rhombohedral Hg6MgS7 in R3m by DFT-HSE06 -> volume 25.6 Å^3/atom
tetragonal Sn3Ca4O10 in I4/mmm by mBEEF -> volume 13.4 Å^3/atom
Ca5Bi2O2 in P4/mmm, +1.2% biaxial strain in the (001) plane by DFT-PBEsol -> volume 24.0 Å^3/atom
monoclinic PtWTaS6 in Cm by rev-vdW-DF2 -> volume 19.0 Å^3/atom
tetragonal Ag2BaGe2 in I4/mmm, +0.8% uniaxial strain along [100] by DFT-r2SCAN -> volume 23.0 Å^3/atom; vs measured: unstrained Ag2BaGe2 (I4/mmm): volume = 22.42 Å³/atom (diffraction)
orthorhombic PdNb5TiTa in Immm by DFT-PBEsol -> volume 16.9 Å^3/atom
orthorhombic PdVTa4 in Amm2, +2% uniaxial strain along [100] by SOGGA -> volume 16.3 Å^3/atom
trigonal sodium titanium disulfide in P-3m1, at 10 GPa by DFT-r2SCAN -> volume 16.1 Å^3/atom; vs measured: NaTiS2 (R-3m) at ambient pressure: volume = 17.87 Å³/atom (diffraction)